Computed values

crystal  symmetry  system  method  volume [Å³ per atom]  lab value
AuIrO<sub>4</sub>  P2/m, No. 10  -  r2SCAN  12.9  -
PdHf<sub>2</sub>O<sub>6</sub>  C2/c, No. 15  -  r2SCAN  11.1  -
Ti<sub>3</sub>Co<sub>5</sub>B<sub>2</sub>  P4/mbm, No. 127  -  r2SCAN  10.8  volume 10.95 Å³/atom (diffraction)
Na<sub>2</sub>BaSiO<sub>4</sub>  Pnma, No. 62  -  r2SCAN  14.1  -
CrHf<sub>2</sub>N<sub>2</sub>  I4/mmm, No. 139  -  r2SCAN  12.2  -
NdMn<sub>2</sub>Si<sub>2</sub>  I4/mmm, No. 139  -  r2SCAN  17.8  volume 16.98 Å³/atom (diffraction)
BaMn3RuF11  P63  -  r2SCAN  14.1  -
HfV<sub>2</sub>O<sub>5</sub>  C2/c, No. 15  -  r²SCAN+U  11.3  -
MoTe  R-3m, No. 166  -  r²SCAN+rVV10  22.8  -
In<sub>3</sub>Ga<sub>2</sub>Sb<sub>5</sub>  I4/mmm, No. 139  -  r²SCAN+rVV10  26.7  -
CaAgCoF<sub>6</sub>  P-1, No. 2  -  r²SCAN+U  13.3  -
Bi<sub>3</sub>GaSe<sub>6</sub>  R-3m, No. 166  -  r²SCAN+rVV10  26.1  -
La3BiS3  Cc  no spin  r²SCAN+rVV10  26.5  -
BaIn<sub>2</sub>O<sub>4</sub>  P2<sub>1</sub>/m, No. 11  -  r2SCAN  16.4  BaIn2O4 (P21/c): volume 14.68 Å³/atom (diffraction)
GeBPO<sub>5</sub>  Pmmn, No. 59  -  r²SCAN+rVV10  14.9  -
BiAuHfTe4  Pnma  -  r²SCAN+rVV10  30.7  -